Computed values

crystal & space group & case & measured & method & result \\
\hline
ordered Ga$_{0.2}$Al$_{0.8}$Sb & I-4 & - & - & MACE-MPA-0 (machine-learned potential) & elastic stiffness constant C$_{44}$ 33.57 GPa; Hill-averaged Poisson ratio 0.293; empirically predicted hardness H$_{V}$ 3.833 GPa; polycrystalline longitudinal sound velocity 4.453 km s⁻¹; polycrystalline transverse sound velocity 2.410 km s⁻¹; θ$_{D}$ from the mean sound velocity 258.1 K \\
ZrMoSi (zirconium molybdenum silicide) & P-62m & - & - & MACE-MPA-0 (machine-learned potential) & formation energy -0.74 eV per atom \\
ordered LiCuSe$_{0.5}$Te$_{0.5}$ & P-6m2 & - & - & PBEsol & elastic stiffness constant C$_{44}$ 8.77 GPa; Hill-averaged Poisson ratio 0.349; polycrystalline longitudinal sound velocity 3.524 km s⁻¹; polycrystalline transverse sound velocity 1.698 km s⁻¹; θ$_{D}$ from the mean sound velocity 217.1 K \\
ordered Hf$_{0.5}$Ti$_{0.25}$Zr$_{0.25}$N & P2/m & - & - & MACE-MPA-0 (machine-learned potential) & formation energy -1.77 eV per atom \\
CaAl2Se4 & I422 & - & - & r2SCAN & frequency of the lowest Γ-point optical mode (negative values denote imaginary frequencies) 58.14 1/cm; ⟨ε$_{∞}$⟩ 5.342; zero-frequency electronic refractive index (directional average) 2.311; signed birefringence (n$_{ε}$ − n$_{ω}$) 0.165 \\
wolframite-type magnesium tungstate & P2/c & +2% biaxial strain in the (001) plane & MgWO4 (P2/c): a = 4.688 Å (single crystal, 293 K, single-crystal X-ray diffraction, on the paper's own axes); unstrained MgWO4 (P2/c): density = 6.89 g/cm³ & HSE06 & a 4.784 Å; cell parameter along the b axis 5.798 Å; c-axis lattice parameter 4.856 Å; mass density 6.710 g/cm3; average distance from each atom to its closest neighbor 1.869 Å; shortest center-to-vertex distance in the O coordination polyhedron 1.785 Å \\
Hg4Se3Te & R3m & +2.4% biaxial strain in the (11-20) plane & - & PBEsol & strain energy per atom 7.605 meV per atom; mean biaxial stress (tension positive) 1.703 GPa \\
Zr$_{2}$NbMoN$_{4}$ (zirconium niobium molybdenum nitride) & Pmm2 & - & - & MS-PBEl & formation energy -1.08 eV per atom \\